First-principles data

## La4 N2 Te3 in #15
r2SCAN+SOC results
effective mass of electrons: 0.87 m0

## Al3 As4 Ga1 in #215, +1.5% biaxial strain parallel to (001)
DFT-PBEsol results
calculated band gap: 0.91 eV
measured: unstrained Ga0.25Al0.75As (alloy, F-43m): band gap = 2.0 eV (300 K, indirect, Schottky barrier photoresponse)

## Mg1 Pb2 Se4 Sn1 in #10, uniaxially strained by +1.5% along [010]
DFT-r2SCAN results
distance from selenium to the furthest atom in its first coordination sphere: 3.143 Å
mean transverse normal strain: -0.439 %

## BaSe2 in C2/m
DFT-PBEsol results
remark: doubtful: the k-mesh, or the interpolation on it, may be too coarse
mean nearest-neighbour (NN) spacing: 2.820 Å

## zinc-blende BeS in F-43m
SevenNet-0+D3(BJ) (machine-learned potential) results
average volume per atom: 14.0 Å³ per atom

## MgCdZn2O4 in P3m1
B3PW91 results
calculated band gap: 2.18 eV

## Bi3 Li12 Sb1 in #221
DFT-PBEsol results
mh* (harmonic average over directions): 0.229 m0
G_Hill: 24.50 GPa
Hill-averaged Young's modulus: 58.20 GPa
highest Γ-point phonon frequency of the simulation cell: 379.1 cm⁻¹
Li3Sb–Li3Bi mixing energy (Fm-3m endmembers as reference): 1.081 meV/atom
polycrystalline Poisson's ratio ν (Hill average): 0.188

## Li4 Ra1 Sb2 in #166
DFT-HSE06 results
ΔHf: -0.86 eV per atom

## Cl3 Cu1 in #12, uniaxially strained by -2.4% along [001]
PBEsol+D3(BJ) results
magnetic moment: 0.00 μB/atom

## Cu2 In1 Pd1 in #123
DFT-PBEsol results
bulk modulus: 148 GPa

## Ag1 La1 Ni1 Zn1 in #160
DFT-HSE06 results
second-order elastic constant C13: 51.56 GPa
second-order elastic constant C33: 97.45 GPa
second-order elastic constant C44: 21.06 GPa
polycrystalline Poisson's ratio ν (Hill average): 0.353
isotropic aggregate VP: 3.713 km/s
isotropic aggregate VS: 1.771 km/s

## Al2 As3 In3 Sb2 in #160
DFT (LDA) results
remark: doubtful: it includes the strain energy of another functional's geometry
ΔHf: -0.19 eV per atom

## Zr3S3Se2Te in P3m1, -0.8% biaxial strain in the (0001) plane
HSE06+D3(BJ) results
average volume per atom: 22.9 Å³ per atom

## scheelite ZrGeO4
DFT-PBEsol results
remark: without LO-TO splitting
ω_max(Γ): 766 cm⁻¹
measured: highest zone-centre phonon = 802 cm⁻¹ (powder, Raman spectroscopy)

## Al1 W1 in #123
DFT (LDA) results
D(E) averaged from about 0.2 eV below to about 0.2 eV above EF: 0.540 states/eV per atom
Fermi velocity averaged over the Fermi surface: 7.825 10⁵ m/s

## Ag1 Na1 Se1 in #194
DFT-HSE06 results
crystal density: 5.075 g/cc
mean nearest-neighbour (NN) spacing: 2.818 Å
unit cell dimension a: 4.505 Å
c lattice constant: 7.812 Å
⟨dNN⟩ (Na site, 12-fold coordination): 3.253 Å